AgZnInSe₃ [No. 8] was studied in evGW0@r2SCAN, where its calculated lowest direct bandgap equals 0.804 eV.
h-BN [P63/mmc] (-1.5% uniaxial strain along [1-100]) was studied in QSGW, where its calculated lowest direct bandgap equals 7.446 eV. When BN (hexagonal (layered), P63/mmc) is measured, the smallest direct gap is 6.42 eV (film, 300 K, photocurrent excitation spectroscopy).
tetragonal chalcocite (copper(I) sulfide) was studied in LDA, where its calculated lowest direct bandgap equals 1.061 eV. As measured, Cu2S (γ (chalcocite), P21/c) has a smallest direct gap of 1.83 eV (film, 300 K, transmission and reflection).
Sr₂MgB₂O₆ [No. 12] was studied in DD-r2SCANH, where its calculated lowest direct bandgap equals 8.465 eV. Measurements on it find an optical gap of 7.21 eV (single crystal, UV cut-off edge in transmission).
Within B3LYP, K2ZnGeCl6 [R3] (-1.5% biaxial strain in the (10-10) plane) is found to have a calculated lowest direct bandgap of 5.241 eV, an E(ε) − E(0) of 0.598 meV atom⁻¹ and an average in-plane stress (σ_xx + σ_yy)/2 (tensile > 0) of -0.172 GPa.
Na4SSe [R-3m] was studied in r2SCAN, where its calculated lowest direct bandgap equals 2.776 eV.
Within evGW@r2SCAN, γ-gallium selenide (applied [112̄0]–[11̄00] shear of +1.5%) is found to have a calculated lowest direct bandgap of 2.485 eV. As measured, unstrained GaSe (R3m) has a band gap of 2.1 eV (Photoluminescence).
Ca₃MgPSbI₂ [No. 6] (constrained to the Ca₃MgPAsI₂ lattice) was studied in TM, where its calculated lowest direct bandgap equals 0.751 eV.
Within TASK, Cs₂PoBrCl₅ [No. 107] is found to have a calculated lowest direct bandgap of 4.341 eV.
Within HSE06, BaMg₂N₂ [No. 164] (P = 6 GPa) is found to have a calculated lowest direct bandgap of 2.224 eV.
Sr2AuBiO6 [C2/m] (-0.8% biaxial strain in the (010) plane) was studied in HISS, where its calculated lowest direct bandgap equals 3.701 eV.
calcium ferrite-type strontium indate (-0.8% equibiaxial strain in (001)) was studied in rMS-RPBEl, where its calculated lowest direct bandgap equals 2.389 eV. Experiment gives unstrained SrIn2O4 (tunnel structure, Pnma) a band gap of 3.6 eV.
Within GFN1-xTB (tight binding), GeSiC2 [P-6m2] (+1.5% uniaxial strain along [1-100], other dimensions held) (remark: doubtful: it relaxed to a cell whose proportions differ from the given one's by over 8%) is found to have a calculated lowest direct bandgap of 2.081 eV.
titanium dichloride [No. 160] was studied in rVV10, where its calculated lowest direct bandgap equals 0.946 eV.
LiNbO3-type zinc metagermanate [No. 161] was studied in HSE06, where its calculated lowest direct bandgap equals 3.694 eV.
Within RS-DDH, Al₃InS₄Se₂ [No. 8] is found to have a calculated lowest direct bandgap of 3.802 eV.
LiCa₂AsO [No. 123] was studied in CAM-B3LYP, where its calculated lowest direct bandgap equals 3.829 eV.
MgCu2SnSSe3 [Cm] was studied in SOGGA11-X, where its calculated lowest direct bandgap equals 3.083 eV.
Within HSE06, Cu₂CaGeS₄ [No. 121] is found to have a calculated lowest direct bandgap of 2.574 eV.
Within HSE06, Ba₂GaO₃Cl [No. 129] (constrained to the Ba₂ScO₃Cl lattice) is found to have a calculated lowest direct bandgap of 3.206 eV.
GaAlS3 [Cc] (+1.5% uniaxial strain along [001], other dimensions held) was studied in EV93, where its calculated lowest direct bandgap equals 2.724 eV.
ZrTi2S2Se4 [P3m1] (on the lattice of ZrSn2S2Se4) was studied in HSE06+D3(BJ), where its calculated lowest direct bandgap equals 0.732 eV.
HfZrTi₂S₈ [No. 156] (ε = -3% along [112̄0], all other strain components zero) was studied in HSE06+D3(BJ), where its calculated lowest direct bandgap equals 1.101 eV.
LuSc₂Ga₂N₅ [No. 166] was studied in PBEsol, where its calculated lowest direct bandgap equals 1.456 eV.
HfSiC2 [P63mc] (at 10 GPa) was studied in TASK, where its calculated lowest direct bandgap equals 1.642 eV.
Within LDA, GaBP₂ [No. 160] (+3% [11̄00] uniaxial strain) (remark: doubtful: the gap is so narrow that the bands may be crossed or inverted) is found to have a calculated lowest direct bandgap of 0.868 eV.
Within HSE06, Al2BP2As [P3m1] (-1% biaxial strain in the (10-10) plane) is found to have a calculated lowest direct bandgap of 2.045 eV.
Within PBEsol, Sn₂Se₅ [No. 12] is found to have a calculated lowest direct bandgap of 0.536 eV.
Cs₂AgBr [No. 160] was studied in B3PW91, where its calculated lowest direct bandgap equals 2.849 eV.
Within OFR2, CuCd₂GaSe₄ [No. 82] (-1.2% equibiaxial strain in (110)) is found to have a calculated lowest direct bandgap of 0.214 eV.
Ge3Si [P-4m2] (-1.5% uniaxial strain along [001]) was studied in GFN1-xTB (tight binding), where its calculated lowest direct bandgap equals 0.221 eV.
MgZn₃O₄ [No. 65] was studied in PBE0, where its calculated lowest direct bandgap equals 3.824 eV. Measurements on Mg0.25Zn0.75O (alloy, wurtzite, P63mc) find a band gap of 3.8 eV (film, 300 K, optical absorption).